Simulation summary

Task: estimate the r²SCAN+U result for the (011) surface of NiMoO4 in Cmcm (ending in 3 O over O, from the bulk band edges).
Answer: ionisation energy 8.16 eV

Q: What does HSE give for a (110)-oriented cubic Cs2I6Po surface in Fm-3m (outermost layer a half-occupied layer of I, subsurface Cs2PoI2, from the bulk band edges)?
A: The ionisation energy is 6.66 eV.

Q: What does HSE give for a (331)-oriented cubic CoF2 surface in Fm-3m (outermost layer F, subsurface Co, from the bulk band edges)?
A: The ionisation energy is 7.68 eV.

Q: What does r²SCAN give for the (110) surface of HfTeO5 in C2/c (ending in O over O, O and Hf, from the bulk band edges)?
A: The ionisation energy is 7.77 eV.

Q: What does r²SCAN give for the (01-12) surface of BaZr(BO3)2 in R-3c (ending in O over half a plane of Ba and B, from the bulk band edges)?
A: The ionisation energy is 6.32 eV.

Task: estimate the r²SCAN result for the (112) surface of Sr3Cu2O5 in Immm (ending in O over Cu, from the bulk band edges).
Answer: ionisation energy 4.94 eV

Q: What does r²SCAN give for a (100)-oriented cubic GeO8Sr6 surface in Fm-3m (outermost layer O, subsurface Sr4O2, from the bulk band edges)?
A: The ionisation energy is 3.64 eV.

Task: estimate the HSE result for the (112) surface of LiGdCl4 in I41/a (ending in Cl over 2 Cl, from the bulk band edges).
Answer: ionisation energy 8.69 eV

Task: estimate the HSE result for the (100) surface of Ba2MgTeO6 in Fm-3m (ending in half a plane of Ba over O, from the bulk band edges).
Answer: ionisation energy 4.95 eV

Q: What does r²SCAN+U give for a (311)-oriented cubic GeNi2O4 surface in Fd-3m (outermost layer a half-occupied layer of Ni, subsurface 4 O, from the bulk band edges)?
A: The ionisation energy is 6.66 eV.

Task: estimate the r²SCAN result for a (101)-oriented scheelite-type O4VY surface (outermost layer Y, subsurface O, from the bulk band edges).
Answer: ionisation energy 6.13 eV

Q: What does HSE give for the (103) surface of Ag3InAl2Se6 in I-4 (ending in 2 Se over Se and 3 Al, from the bulk band edges)?
A: The ionisation energy is 6.32 eV.

Q: What does r²SCAN+rVV10 give for a (101)-oriented monoclinic ordered Mg0.5Cd0.5Te surface in Pm (outermost layer MgTe (out of MgCdTe2), subsurface MgCdTe2, from the bulk band edges)?
A: The ionisation energy is 5.03 eV.

Task: estimate the HSE result for the (311) surface of AlCr5Se8 in F-43m (ending in Se (out of 3 Se) over Se, Al, 2 Cr (out of 3 Cr) and Cr, from the bulk band edges).
Answer: ionisation energy 5.48 eV

Q: What does HSE give for a (001)-oriented orthorhombic MoO7Y3 surface in C2221 (outermost layer Y2O3, subsurface 2 O, from the bulk band edges)?
A: The ionisation energy is 3.61 eV.

Task: estimate the r²SCAN+U result for a (11-20)-oriented rhombohedral CrF6In surface in R-3 (outermost layer F, subsurface F and F, from the bulk band edges).
Answer: ionisation energy 9.17 eV

As measured, O3SrTi (cubic perovskite, Pm-3m) has an ionisation energy of 7.5 eV ((001) face, photoelectron spectroscopy).
Task: estimate the HSE result for a (11-1)-oriented monoclinic O3SrTi surface in P21/m (outermost layer O, subsurface 2 O, from the bulk band edges).
Answer: ionisation energy 7.16 eV

Task: estimate the r²SCAN+U result for the (101) surface of In2TiO3 in Pnma (ending in In over In and O, from the bulk band edges).
Answer: ionisation energy 4.68 eV

Q: What does r²SCAN+rVV10 give for the (010) surface of Zn2MnTe3 in Cc (ending in Zn2Te2 over ZnMnTe2, from the bulk band edges)?
A: The ionisation energy is 5.57 eV.

Task: estimate the HSE result for the (100) surface of PtSnO4 in I41md (ending in O over PtSnO2, from the bulk band edges).
Answer: ionisation energy 8.23 eV

Experimentally, SnO2 (rutile, P42/mnm) has an ionisation energy of 8.5 eV.
Q: What does HSE give for the (001) surface of SnO2 in Pbcn (ending in O over Sn, O, O, Sn, O, O and Sn, from the bulk band edges)?
A: The ionisation energy is 9.05 eV.

Task: estimate the r²SCAN result for a (011)-oriented monoclinic H6Li2O6Sn surface in P21/c (outermost layer a half-occupied layer of H, subsurface Li, from the bulk band edges).
Answer: ionisation energy 6.51 eV

Task: estimate the HSE result for a (100)-oriented tetragonal Ag4O4Si surface in P42/n (outermost layer Ag (out of AgO), subsurface O (out of AgO), Ag, O, Si, O, Ag, AgO, AgO and Ag, from the bulk band edges).
Answer: ionisation energy 5.86 eV

Q: What does r²SCAN give for a (0001)-oriented trigonal F6GaInMg surface in P312 (outermost layer a half-occupied layer of In, subsurface 3 F, from the bulk band edges)?
A: The ionisation energy is 6.22 eV.

Task: estimate the HSE result for a (100)-oriented tetragonal Mg2O4Ti surface in P4122 (outermost layer Mg3TiO4, subsurface 2 O and 2 Mg, from the bulk band edges).
Answer: ionisation energy 7.88 eV

Q: What does HSE give for a (110)-oriented tetragonal AlGaTe4Zn surface in I-4 (outermost layer a half-occupied layer of GaTe2, subsurface Te, from the bulk band edges)?
A: The ionisation energy is 6.07 eV.

Q: What does r²SCAN+rVV10 give for the (100) surface of Ba5Hf4S13 in I4/mmm (ending in Ba5Hf4S13 over Ba5Hf4S13, from the bulk band edges)?
A: The ionisation energy is 5.01 eV.

Task: estimate the HSE result for the (001) surface of Mg2SnSiAs4 in I-4 (ending in half a plane of As over MgSi, from the bulk band edges).
Answer: ionisation energy 5.80 eV

Q: What does HSE give for a (0001)-oriented trigonal CHf2N4 surface in P-3m1 (outermost layer N, subsurface Hf, from the bulk band edges)?
A: The ionisation energy is 7.10 eV.

Q: What does r²SCAN give for the (210) surface of Zn2Ge3O8 in P4332 (ending in O over half a plane of Zn and Ge2O3, from the bulk band edges)?
A: The ionisation energy is 7.72 eV.

Task: estimate the HSE result for a (10-10)-oriented hexagonal AlK6Na3Sb4 surface in P63/mmc (outermost layer 4 K, subsurface 2 Na, from the bulk band edges).
Answer: ionisation energy 2.42 eV

Q: What does HSE give for the (210) surface of GaNb3O9 in Pmc21 (ending in 2 O over O, from the bulk band edges)?
A: The ionisation energy is 8.71 eV.